PBE run on tetragonal Ti3O4 in I4/mmm finished: bulk modulus = 215 GPa
PBE run on triclinic vanadium borate (VBO3) in P-1 finished: largest atomic moment = 1.11 μB, magnetisation = 0.00 T, lead of parallel spins over the best other order = -67.7 meV per magnetic atom [measured: VBO3 (R-3c): net moment 0.362 μB/atom (from static magnetisation)]
PBE run on tetragonal Ti4NiCd in P4/mmm finished: theoretical band gap = 0.00 eV
r²SCAN+U+rVV10 run on trigonal CrMoCl6 in P-31m finished: largest atomic moment = 2.68 μB, magnetisation = 0.00 T, lead of parallel spins over the best other order = -81 meV per magnetic atom
r²SCAN run on tetragonal MgZr2SiSb2 in P-4m2 finished: net moment = 0.00 μB per atom
PBE run on orthorhombic V3ReB4 in Pmm2 finished: bulk modulus = 297 GPa
r²SCAN+U run on triclinic Na4FeOF4 in P-1 finished: net moment = 0.00 μB per atom
a study of an altermagnet's splitting in HSE06 (with r²SCAN+U's k-mesh correction) run on V4OF6 in P4/mmm (remark: from a coarse k-mesh) finished: mean altermagnetic splitting in HSE06 = 0.425 eV